First-principles data

| Compound | Space group | Case | measured | Method | Result |
|---|---|---|---|---|---|
| InS | R-3m | +1.5% shear strain between [11-20] and [0001] | - | LDA | frequency of the lowest Γ-point optical mode (negative values denote imaginary frequencies) 46.31 1/cm |
| Ga2PdLaSi | Imm2, #44 | - | - | r²SCAN | average DOS within approximately ±0.2 eV of the Fermi level 0.247 states/eV per atom |
| Bi4SSe3Te2 | R3m, #160 | - | - | LDA | mh* (harmonic average over directions) 0.512 m0 |
| ordered HgS0.2Se0.8 | I4/mmm, #139 | - | - | vdW-DF-C09 | theoretical energy band gap 0.00 eV |
| W2GaAlY2O12 | P-3, #147 | lattice parameters set to Sc2AlGaW2O12 values | - | LDA | theoretical minimum direct band gap 3.208 eV |
| AgTi | Pmma, #51 | +1.2% (010) biaxial strain | unstrained AgTi (P4/mmm): volume 17.17 Å³/atom (diffraction) | r²SCAN | mean atomic volume 17.3 Å³/atom |
| AlScZn3S6 | R3m, #160 | - | - | HSE06+D3(BJ) | theoretical minimum direct band gap 2.250 eV |
| Mg2HgZn2Te5 | R3m | +6.75% shear strain between [0001] and [11-20] | - | PET-OMAD-S (machine-learned potential) | frequency of the lowest Γ-point optical mode (negative values denote imaginary frequencies) 15.74 1/cm |